Calculated properties

- CoNi₄Zr (space group #216): r2SCAN G 97 GPa, Young's modulus E 250 GPa
- As₄K₄SiTi (space group #23): HSE06 calculated band gap E_g 1.45 eV
- BePtBr6 (space group P1): r2SCAN mass density 4.71 g cm⁻³, cohesive energy of the solid 2.81 eV per atom
- CuO₁₂Pd₇ (space group #10): r2SCAN ΔH_f -0.51 eV per atom
- CdFHO (space group #164): HSE06+D3 calculated band gap E_g 4.01 eV
- N₅O₂Zr₆ (space group #166): r2SCAN incompressibility 137 GPa
- Al₇Pt₄Y₃ (space group #12): r2SCAN calculated band gap E_g 0.00 eV
- PbS (space group #187): a learned potential, on slabs that it relaxed and DFT didn't weighted surface energy ⟨γ⟩ from the Wulff construction (slabs optimised with an ML potential, not with DFT) 0.45 J/m2, surface area share of the dominant form in the equilibrium morphology (slabs relaxed by ML potential, not DFT) 45 %, flatness of the Wulff construction from slabs optimized with a machine-learned interatomic potential and not with DFT 1, elongation of the equilibrium crystal shape from slabs relaxed with a machine-learned potential rather than DFT 1.04, equilibrium morphology sphericity (slabs optimised by ML potential, not by DFT) 0.97
- As₂BaMg₂O₈ (space group #148): r2SCAN volume per atom 13.0 Å^3/atom
- AlBMgO₅Zn (space group #10): r2SCAN G 90 GPa, Young's modulus E 232 GPa
- FeGe₃Mn₄ (space group #162), (0001) surface plane: RPBE O adsorption energy (RPBE) -0.24 eV
- Ca3Mg2Te5 (space group P63/mmc), (0001) surface: r²SCAN+rVV10 surface energy 0.69 J/m2
- BiS₂Tl (space group #166): HSE06 with spin-orbit coupling difference between the direct and fundamental band gaps (HSE06+SOC) 0.00 eV, SOC-induced band gap narrowing (HSE06) 0.56 eV
- CoFeSi₂ (space group #4), (100) surface plane, slab: large: RPBE H adsorption energy (RPBE) -0.15 eV, Cl adsorption energy (RPBE) -0.66 eV, RPBE adsorption energy of H relative to that of Cl 0.51 eV
- NO₂SmTi (space group #4): r2SCAN volume per atom 11.8 Å^3/atom
- AsSc₄Se₃ (space group #164), (10-10) surface plane: r2SCAN molecular NH₃ adsorption energy (DFT, r2SCAN) -1.12 eV
- Ru₂SnTm₂ (space group #127): r2SCAN G 42 GPa, Young's modulus E 113 GPa
- BaGeO₃ (space group #4): r2SCAN net magnetization 0.00 μ_B/atom
- BiIn₃S₆ (space group #11): r²SCAN+rVV10 mass density 5.36 g cm⁻³, formation energy ΔE_cp relative to the most competing phases 25 meV per atom, cohesive energy of the solid 3.55 eV per atom
- BeS₂Sr (space group #122), missing S atom (VS): the study of a defect in DD-RSH-CAM (in r²SCAN's lattice) donor ionization energy of the anion vacancy relative to the conduction band edge from DD-RSH-CAM 1.63 eV, min(E_T − E_V, E_C − E_T) for the deepest defect level in DD-RSH-CAM 1.71 eV
- CuTa₂W (space group #129): r2SCAN net magnetization 0.00 μ_B/atom
- C₆InNb₁₂Si₄Sn (space group #174): r2SCAN net magnetization 0.00 μ_B/atom
- F₄ORbSb (space group #11): r²SCAN+rVV10 mass density 4.60 g cm⁻³, formation energy ΔE_cp relative to the most competing phases -27 meV per atom, cohesive energy of the solid 4.07 eV per atom
- NiSmSn (space group #62), (101) surface plane: r2SCAN molecular CH₄ adsorption energy (DFT, r2SCAN) -0.25 eV
- B2 OSr: r²SCAN+rVV10 volume per atom 14.7 Å^3/atom [experiment: OSr (Fm-3m): volume = 17.18 Å³/atom (diffraction)]
- CuO₉V₃ (space group #188): r2SCAN (remark: the magnetic order is undecided) maximum atomic magnetic moment μ_max 1.07 Bohr magnetons, spontaneous magnetization 0.11 T, energy gain of the FM state over the most stable alternative spin configuration 0.0 meV per magnetic atom
- GeInSe₃ (space group #162): r²SCAN+rVV10 net magnetization 0.00 μ_B/atom
- NaS₄SiSr₄ (space group #50): r2SCAN calculated smallest valence-to-conduction band separation at the same k-point 1.56 eV
- Au₂Ge₂Li₃ (space group #166): r2SCAN calculated band gap E_g 0.00 eV
- N₆Nb₃Ti₂ (space group #193): r2SCAN volume per atom 10.7 Å^3/atom
- Sn2O3 (space group R-3): rev-vdW-DF2 ΔH_f -1.59 eV per atom
- Na₂S₃Si (space group #36): PET-MAD corrected by r²SCAN, by classical dynamics E_a for Na diffusion (2% Na-site vacancies, DFT-corrected MLIP-MD) 0.42 eV, log₁₀ D*(Na) (value or upper bound, 600 K, 2% Na vacancies, MD with a DFT-corrected MLIP) -7.15 cm²/s, log Na-ion conductivity (or upper bound) at 600 K with 2% Na vacancies -2.28 log₁₀ of S/cm